{"compound": "MgIr2", "space_group": "P63/mmc", "system": "(10-10) surface, 8.9 Å film", "method": "HSE06", "calculated band gap [eV]": 0.00}
{"compound": "WSTe", "space_group": "P-6m2", "system": "neutral H interstitial, supercell size: 24 atoms, reference: pure elements", "method": "r²SCAN+D3(BJ)", "formation energy [eV]": 0.37}
{"compound": "Cs2NaTbCl6", "space_group": "Fm-3m", "method": "HSEsol", "remark": "doubtful", "calculated widest gap near the Fermi level [eV]": 6.202, "lab value": "Cs2NaTbCl6 (Fm-3m): optical gap 5.08 eV (nanostructure, UV-vis absorption)"}
{"compound": "TaIr", "space_group": "P4/mmm", "method": "HSE06", "density of states within about 0.2 eV of the Fermi level [states/eV per atom]": 0.617, "mean Fermi velocity [10⁵ m/s]": 7.417}